tetragonal Pt2Si (diplatinum silicide) in I4/mmm, #139 / PET-OMAD-S (machine-learned potential) / V/N: 14.2 Å³/atom [expt.: volume 15.49 Å³/atom (diffraction)]
Zr3RhGa3Ge2 in P-62m / PET-MAD-S 1.6 (machine-learned potential) / elastic stiffness constant C44: 59.55 GPa / Hill-averaged Poisson ratio: 0.347 / longitudinal acoustic velocity (polycrystalline average): 4.955 km s⁻¹ / S-wave velocity of the polycrystalline material: 2.400 km s⁻¹ / Debye temperature derived from elastic moduli: 310.6 K
rhombohedral LaAgIn2 in R3m, #160 / HSE06 (remark: without LO-TO splitting) / highest Γ-point phonon frequency: 136 cm⁻¹
monoclinic Cs2TiCl4Br2 in C2/m, #12 / PBEsol / bulk modulus: 11 GPa
tetragonal HfZrAg in I4mm, #107 / PBEsol / formation energy per atom: -0.13 eV/atom
NaSc2BiO6 in R3 / TM (remark: doubtful) / hole effective mass (harmonic mean over directions): 7.846 mₑ
monoclinic GaTaSe4 in P2/c, #13, at the lattice parameters of InTaSe4 / PBEsol (remark: doubtful: the gap is so narrow that the bands may be crossed or inverted) / calculated band gap: 0.07 eV
KAgO2 in C2/c, +0.5% biaxial strain in the (001) plane / PBEsol / V/N: 19.7 Å³/atom